First-principles data

VS2 (space group R3m), at 0.5 gigapascals / DFT-r2SCAN / magnetic moment: 0.32 μB/atom
NbMoCo (space group Cm), at 2.5 GPa / DFT-r2SCAN / density of states within about 0.4 eV of the Fermi level: 0.966 states/eV per atom
Sc6AlGaO2 (space group Fmmm), [010] axis strained uniaxially by -1.5% / DFT-HSE06 / computed band gap: 0.00 eV
FeAlSn (space group I4mm), +0.75% biaxial strain in the (001) plane / DFT-PBEsol / orbital moment of the most magnetic element: 0.043 μB / energy relative to the unstrained cell: 0.767 meV/atom / mean in-plane stress, positive in tension: 1.147 GPa
CaTeO3 (space group P2_1/c) / DFT-PBEsol / hole mass (harmonic mean over directions): 3.466 m_e
ZrTiIr (space group Imma), ε_biax = -1% in the (001) plane / DFT-PBEsol / volume: 16.9 Å³/atom
Cs2U2O7 (space group C2/m), ε_biax = +2.25% in the (001) plane / DFT-r2SCAN / longest distance from O to its first shell of neighbours: 2.353 Å / strain normal to the (001) plane: -2.177 %
hexagonal Mn3Sn (space group P63/mmc), at 2 GPa / DFT (LDA) / density of states within about 0.2 eV of the Fermi level: 1.040 states/eV per atom / spin polarisation near the Fermi level: -34.76 % / largest spin moment on one atom: 2.972 μB [measured: Mn3Sn (hexagonal, AB-stacked breathing kagome, P63/mmc) at ambient pressure: ordered moment = 3 μB (for Mn, neutron diffraction)]
CsRbNiBr5 (space group Imm2) / WC / largest spin moment on one atom: 0.688 μB
Y2Co5P2 (space group P4/mmm) / HSEsol / magnetic moment: 0.57 μB/atom
Nb3MoC4 (space group R-3m) / DFT-r2SCAN / formation energy: -0.50 eV/atom
Rb2HgF6 (space group Fm-3m), on the lattice of Cs2HgF6 / DFT-r2SCAN / reflectance at 589 nm: 15.95 % / refractive index at 589 nm: 1.462 / extinction coefficient at 589 nm: 0.947 / refractive index at 193 nm: 1.431 / extinction coefficient at 193 nm: 0.000
Sr4P2ClI (space group R-3m) / PET-MAD-S 1.6 (machine-learned potential) / elastic constant C44: 19.09 GPa / Poisson's ratio (Hill average): 0.238 / longitudinal speed of sound in a polycrystal: 3.961 km/s / transverse speed of sound in a polycrystal: 2.322 km/s / elastic Debye temperature: 240.5 K
Ti7Mo6 (space group R-3m), +1.5% biaxial strain in the (0001) plane, other dimensions held / OFR2 / density of states within about 0.4 eV of the Fermi level: 1.178 states/eV per atom
Ag8In3Sn (space group R3m) / AM05 (remark: doubtful: the k-mesh, or the interpolation on it, may be too coarse) / density of states within about 0.4 eV of the Fermi level: 0.350 states/eV per atom
PdPt3GeSi3 (space group R3m) / PET-OMat-S (machine-learned potential) / formation energy: -0.44 eV/atom
MgCd3Ga5 (space group Fmm2), +1.2% [100]/[001] shear strain / PET-OMat-S (machine-learned potential) / energy relative to the unstrained cell: 0.076 meV/atom / shear stress: 0.087 GPa
HfPt2S2Se4 (space group P3m1) / PET-OMat-S (machine-learned potential) (remark: doubtful: it includes the strain energy of another functional's geometry) / formation energy: -0.73 eV/atom
In6Ga2N (space group Fm-3m) / DFT (LDA) (remark: doubtful: it includes the strain energy of another functional's geometry) / formation energy: 0.22 eV/atom
LiC2Se2 (space group C2/m) / DFT (LDA) / volume: 18.8 Å³/atom
RhAgF6 (space group R-3) / DFT-r2SCAN / volume: 13.2 Å³/atom
Ba3GeAlSn2 (space group Imm2), -4.5% uniaxial strain along [100], other dimensions held / DFT-HSE06 / density of states within about 0.2 eV of the Fermi level: 0.463 states/eV per atom / energy relative to the unstrained cell: 16.48 meV/atom / uniaxial stress, positive in tension: -3.581 GPa
RbIBr2 (space group R-3m) / DFT-PBEsol / volume: 53.1 Å³/atom
In3AlAs2Sb2 (space group Amm2) / PET-OMat-S (machine-learned potential) / shear modulus (Hill average): 23.48 GPa / Young's modulus (Hill average): 59.96 GPa / Poisson's ratio (Hill average): 0.277 / Vickers hardness (empirical estimate): 3.546 GPa / longitudinal speed of sound in a polycrystal: 3.870 km/s / transverse speed of sound in a polycrystal: 2.150 km/s